DFT results

GGA-PBEsol predicts that CoRu3GeSi3 (space group Pm) has a density of 8.183 g/cm³, a mean distance to the nearest neighbour of 2.378 Å, a lattice constant a of 5.689 Å, a lattice constant b of 2.943 Å, a lattice constant c of 6.290 Å and a β of the conventional cell of 90.56 °.
optB88-vdW predicts that fcc Co has a bulk modulus of 217 GPa. Measurements on it find a bulk modulus of 187 GPa (fcc).
MACE-MPA-0 (machine-learned potential) gives La₂LuTaO₇ (space group Cmmm) a shear modulus (Hill average) of 69.77 GPa and a Young's modulus (Hill average) of 178.7 GPa.
GGA-PBE gives Ni₄Cu₃In₇ (space group P3m1) (remark: doubtful) a volume of 20.3 Å³ per atom.
LDA gives MoFeAl6 (space group C2/m) (+2.4% biaxial strain in the (100) plane) a volume of 14.1 Å³ per atom.
GGA-PBE gives La₂Sb (space group I4/mmm) (+1.6% biaxial strain in the (001) plane) a volume of 34.4 Å³ per atom. In the lab, unstrained La2Sb (I4/mmm) shows a volume of 32.32 Å³/atom (diffraction).
GGA-PBEsol predicts that ordered In₀.₇₅Ga₀.₂₅P (space group R3m) (+3% uniaxial strain along [0001], other dimensions held) has a mean electron mass of 0.04 electron masses.
GGA-PBE predicts that TiIr3Si3Ge (space group Pm) has a mean distance from the Ir site to its first shell of neighbours of 2.628 Å.
GGA-PBEsol predicts that a sheet of SnSb₂Te₄ has an ionization potential of 4.86 eV.
r2SCAN+D3(BJ) gives AlB₂N₂P (space group Cm) (remark: doubtful) a hole mass (harmonic mean over directions) of 0.513 m_e.
MACE-MPA-0 (machine-learned potential) gives Ga₄Sb₃Bi (space group Pmm2) a shear modulus (Hill average) of 22.75 GPa and a Young's modulus (Hill average) of 58.91 GPa.
PBE+U gives Gd₆Pd₁₃Zn₄ (space group Im-3m) a net moment of 1.88 μB per atom.
r2SCAN+D3(BJ) gives ordered Zr₀.₅Ti₀.₅Cl₄ (space group P2) (+1.5% biaxial strain in the (001) plane, other dimensions held) (remark: doubtful) a hole mass (harmonic mean over directions) of 2.008 m_e.
MACE-MPA-0 (machine-learned potential) gives MgCdZnO₃ (space group Imm2) a volume of 13.7 Å³ per atom.
GGA-PBE gives rorisite (CaFCl) a static permittivity of 12.4.
GGA-PBEsol gives LiSbZr₂Se₆ (space group Pmm2) (at 2 GPa) a lattice constant a of 5.063 Å, a lattice constant b of 10.24 Å, a lattice constant c of 5.227 Å, a density of 4.809 g/cm³, a mean distance to the nearest neighbour of 2.564 Å and a mean distance from the Sb site to its 4 nearest neighbours of 2.733 Å.